Calculated properties

Calculations on Mg5S3SeTe (Imm2) with HSE06 hybrid DFT yield a K_0 of 52 GPa.

With vdW-DF, we obtain for MoV2S6 (R-3) a formation energy from the elements of -0.98 eV atom⁻¹.

Calculations on Li2ZnGeTe4 (I-4) with HISS yield an electron effective mass m* of 0.57 m_0.

With HSE06 hybrid DFT, we obtain for BaGeF6 (R-3m) a mean atomic volume of 14.1 A^3/atom. In the lab, it shows a volume of 13.63 Å³/atom (diffraction).

With HISS, we obtain for HfSc2Ru3 (P4/mmm) a DOS near E_F (about ±0.2 eV) of 0.385 states/eV per atom.

With r2SCAN meta-GGA, we obtain for K2SrSnS4 (I-42m) (-1.5% biaxial strain in the (001) plane) a strain energy of 2.054 meV/atom and an average in-plane normal stress (+ tensile, − compressive) of -0.841 GPa.

Calculations on LiTiRuBi (F-43m) with r2SCAN meta-GGA yield a theoretical band gap E_g of 1.02 eV.

Calculations on KRbAl2Se4 (Pm) with r2SCAN meta-GGA yield an electron effective mass m* of 0.31 m_0.

Calculations on Rb2NaLiTe2 (P-4m2) with DFT (PBEsol) yield a formation energy from the elements of -1.01 eV atom⁻¹.

Calculations on MnPtCu2 (I4/mmm) with SevenNet-0 (machine-learned potential) yield a formation energy from the elements of -0.14 eV atom⁻¹.

With PBEsol+D3(BJ), we obtain for RbKCd2As2 (P-3m1) a theoretical band gap E_g of 0.00 eV.

With HISS+SOC, we obtain for InAl2NP2 (Imm2) a theoretical lowest direct bandgap of 2.218 eV.